Simulation summary

crystal  space group  theory  remark  result  observed
Co3AsP  P4/nmm  r2SCAN+rVV10  the magnetic order is undecided  largest atomic moment 0.29 μB; magnetisation 0.00 T; size of the spin polarisation at Fermi level 0.00 %; lead of parallel spins over the best other order -1 meV per magnetic atom  -
Cu2Mn3Se4  P-43m  r2SCAN  -  largest atomic moment 4.21 μB; magnetisation 0.00 T; lead of parallel spins over the best other order -125 meV per magnetic atom  -
Li6MnO4  Pnma  r2SCAN+U  -  largest atomic moment 3.90 μB; magnetisation 0.00 T; lead of parallel spins over the best other order -111 meV per magnetic atom  -
FeCo2Ga4  Cmmm  r2SCAN  -  largest atomic moment 2.21 μB; magnetisation 0.12 T; size of the spin polarisation at Fermi level 9 %; lead of parallel spins over the best other order 6 meV per magnetic atom  -
V2MoO7  P-1  r2SCAN+U+rVV10  the magnetic order is undecided  largest atomic moment 0.94 μB; magnetisation 0.22 T; lead of parallel spins over the best other order 0.0 meV per magnetic atom  -
Sr2Ti2AsF5  R-3m  r2SCAN+U  -  largest atomic moment 0.95 μB; magnetisation 0.00 T; lead of parallel spins over the best other order -210 meV per magnetic atom  -
NbV2O6  P2_1/c  r2SCAN+U  the magnetic order is undecided  largest atomic moment 1.43 μB; magnetisation 0.36 T; lead of parallel spins over the best other order 0.0 meV per magnetic atom  -
VI3  P4_2/m  r2SCAN+U+rVV10  the magnetic order is undecided  largest atomic moment 2.01 μB; magnetisation 0.16 T; lead of parallel spins over the best other order 1 meV per magnetic atom  VI3 (R-3): saturation moment per atom 0.3 μB (magnetization)
K2Ba2Fe3Ru5As4P4  Cmm2  PBEsol  -  largest atomic moment 1.17 μB; magnetisation 0.00 T; size of the spin polarisation at Fermi level 0.00 %  -
MnScO3  Cc  r2SCAN  -  largest atomic moment 3.24 μB; magnetisation 0.00 T; lead of parallel spins over the best other order -2 meV per magnetic atom  MnScO3 (hexagonal, P63cm): ordered moment 4 μB (for Mn, 4.2 K, approximate)
BaCoTe3  P4mm  r2SCAN  -  largest atomic moment 1.73 μB; magnetisation 0.00 T; size of the spin polarisation at Fermi level 0.00 %; lead of parallel spins over the best other order -102 meV per magnetic atom  -
Ba3FeWN5  P-1  r2SCAN  -  largest atomic moment 3.07 μB; magnetisation 0.00 T; lead of parallel spins over the best other order -402 meV per magnetic atom  -
Ag11Mg11Fe3AlO3F39  R3  r2SCAN  -  largest atomic moment 3.67 μB; magnetisation 0.00 T; lead of parallel spins over the best other order -333 meV per magnetic atom  -
Sr2FeAuS4  Cmc2_1  r2SCAN  -  largest atomic moment 3.59 μB; magnetisation 0.00 T; lead of parallel spins over the best other order -197 meV per magnetic atom  -
AgZrO3  I4/mmm  r2SCAN  the magnetic order is undecided  largest atomic moment 0.30 μB; magnetisation 0.13 T; size of the spin polarisation at Fermi level 46 %; lead of parallel spins over the best other order 0.0 meV per magnetic atom  -
Cd3MnFe7GaS16  C2  r2SCAN  -  largest atomic moment 4.14 μB; magnetisation 0.00 T; lead of parallel spins over the best other order -441 meV per magnetic atom  -